Simulation summary

Within r2SCAN, HfSiO4 (hafnium orthosilicate) (I41md, no. 109) is found to have a ρ of 7.351 g/cm³, an average nearest-neighbor distance ⟨d_NN⟩ of 1.803 Å, an a-axis length of 6.396 Å, a unit-cell parameter c of 5.976 Å, an average distance d_avg from Hf to the 6 nearest atoms of 2.059 Å and an average distance d_avg from Si to the 6 nearest atoms of 1.841 Å. Experiment gives HfSiO4 (hafnon, zircon type, I41/amd) a density of 7 g/cm³. Within LDA, ScGaAl6N8 (P1, no. 1) is found to have an E_form of -1.79 eV/atom. Within r2SCAN+rVV10, the IrGe (001) surface (Pnma, no. 62) (12.5 Å film) (remark: doubtful: the average over energy may be far from the value at the Fermi level itself, and can even change the other way) is found to have an average DOS within approximately ±0.2 eV of the Fermi level of 0.377 states/eV per atom. Within PBEsol+SOC, Pt substituting for Pd (site 1 of 2) in HfTaPd2Si4 (Pm) (under -1% of biaxial strain in the (100) plane (on the ordered crystal's own axes), 25% Pt) is found to have an average DOS within approximately ±0.4 eV of the Fermi level of 0.387 states/eV per atom. Within PBE, the L11 CoPt (11-20) surface (R-3m, no. 166) (4.1 Å film) is found to have an E_vac − E_F of 4.97 eV. Within EAM (force field), the (11-20) surface of TiCu (P-6m2) (6.8 Å film) is found to have a surface energy of 1.67 J m⁻². A neutral Ge-site vacancy (VGe) (4-fold site) in Ge4SnSiN8 (R3m, no. 160) (28-atom cell, from the pure elements) was studied in PBEsol, where its E_form equals 8.26 eV. Within PBE, a free-standing 2D crystal of TiSnS4 is found to have a valence band maximum below the vacuum level of 6.42 eV. YAlGaN3 (Cc) was studied in PET-OMat-S (machine-learned potential), where its V/N equals 13.1 Å^3/atom. Al2In3P3Sb2 (Cm, no. 8) was studied in PET-MAD-S 1.6 (machine-learned potential), where its G_VRH equals 29.82 GPa, its polycrystalline Young's modulus (Hill) equals 76.48 GPa, its Γ-point frequency of the computational cell's topmost phonon branch equals 407.6 cm^-1, its energy of mixing ΔE_mix (reference states: In5P3Sb2 and Al5P3Sb2, both in space group Cm) equals 12.67 meV per atom, its VRH Poisson's ratio equals 0.282 and its empirical-model Hv equals 4.502 GPa. Hf at the Sc position (HfSc) in ScAlN2 (P4/mmm, no. 123) (under +2% of biaxial strain in the (001) plane, 1 in 8) was studied in LDA, where its computed maximum gap around the Fermi energy equals 0.679 eV and its computed E_LUMO − E_HOMO equals 0.000 eV. The (010) facet of thenardite (sodium sulphate) (Fddd, no. 70) (4.9 Å film) was studied in rSCAN, where its computed E_g^dir equals 5.318 eV. Within PBE, the PdNiGe (100) surface (Pmn21, no. 31) (5.8 Å film) (remark: doubtful: it includes the strain energy of another functional's geometry) is found to have a surface energy of 1.21 J m⁻². Within PBEsol, the hcp aluminum (10-10) surface (P63/mmc, no. 194) (7.4 Å film) (remark: doubtful) is found to have an average DOS within approximately ±0.2 eV of the Fermi level of 0.479 states/eV per atom. Within PBEsol, a neutral Na vacancy in Na3AgIn2 (Fd-3m) (24-atom cell, from the pure elements) is found to have an E_form of 0.69 eV. Within PBE, Sc2GaN3 (P-3m1, no. 164) is found to have a V/N of 10.9 Å^3/atom. A neutral Nb antisite on the Ti site (NbTi) in TiNbSi4 (Amm2, no. 38) (30-atom cell) was studied in PBE, where its average DOS within approximately ±0.4 eV of the Fermi level equals 0.417 states/eV per atom. Within PBEsol, Nb2N3 (P-3m1, no. 164) is found to have a V/N of 10.3 Å^3/atom. Mg at the Ag position (MgAg) in La2IrAgSb2 (R3m, no. 160) (1 in 4) was studied in PET-OMat-S+D3(BJ) (machine-learned potential), where its substitutional energy equals 0.58 eV. Ru3HgC (R-3m) was studied in PBEsol, where its largest atomic spin magnetic moment equals 0.001 Bohr magnetons. Within r2SCAN, the TiRuO4 (010) surface (Cmmm, no. 65) (10.0 Å film) (remark: doubtful) is found to have an E_vac − E_F of 5.92 eV. Within HSE06@PBE, a free-standing 2D crystal of Ge2SSe (Pmc21, no. 26) (2 layers) is found to have a computed E_g^dir of 1.838 eV. In the lab, bulk Ge2SSe (alloy, Pnma) shows a smallest direct gap of 1.38 eV (polarised absorption and photoreflectance). A neutral Hf-site vacancy (VHf) (site 2 of 2) in Hf2ZrCN2 (Imm2, no. 44) (under -1% of biaxial strain in the (001) plane (on the ordered crystal's own axes), 30-atom cell, from the pure elements) was studied in PET-MAD-S 1.6 (machine-learned potential), where its E_form equals 3.75 eV. Hf3ZrC4 (Pmmm, no. 47) was studied in r2SCAN, where its a-axis length equals 3.294 Å, its b-axis lattice constant equals 4.658 Å and its unit-cell parameter c equals 6.588 Å. Within PBE+D3(BJ), P at the O position (PO) in α-stannous oxide (1 in 16) is found to have a substitutional energy of 4.83 eV. the MoAl2 (010) surface (Cmmm, no. 65) (18.2 Å film) was studied in PW91, where its average DOS within approximately ±0.2 eV of the Fermi level equals 0.827 states/eV per atom. Cu at the Mg position (CuMg) (site 7 of 7) in Mg14ZnGa (Amm2, no. 38) (1 in 28) was studied in PBE+D3, where its average DOS within approximately ±0.4 eV of the Fermi level equals 0.342 states/eV per atom. Within LDA (VWN), Ir3Te2Se4 (Cm, no. 8) (remark: doubtful: it includes the strain energy of another functional's geometry) is found to have an energy of mixing ΔE_mix (reference states: IrTe2 and IrSe2, both in space group C2/m) of 2.260 meV per atom. The (110) surface of HfTiO4 (Pmc21) (7.1 Å film) was studied in PBE, where its valence band maximum below the vacuum level equals 7.51 eV. A neutral Ge-site vacancy (VGe) in rutile germania (P42/mnm, no. 136) (24-atom cell) was studied in r2SCAN, where its total spin magnetic moment of the cell equals 4 Bohr magnetons and its largest atomic spin magnetic moment equals 0.499 Bohr magnetons. A neutral Te-on-Se antisite (site 2 of 2) in In3GaTe2Se2 (P3m1) (32-atom cell) was studied in PBE+D3(BJ), where its average outward displacement of the defect's nearest neighbors equals 0.073 Å and its maximum displacement of a host atom from its unrelaxed position equals 0.076 Å. the rhombohedral molybdenum diboride (11-20) surface (4.5 Å film) was studied in LDA, where its average DOS within approximately ±0.2 eV of the Fermi level equals 0.338 states/eV per atom.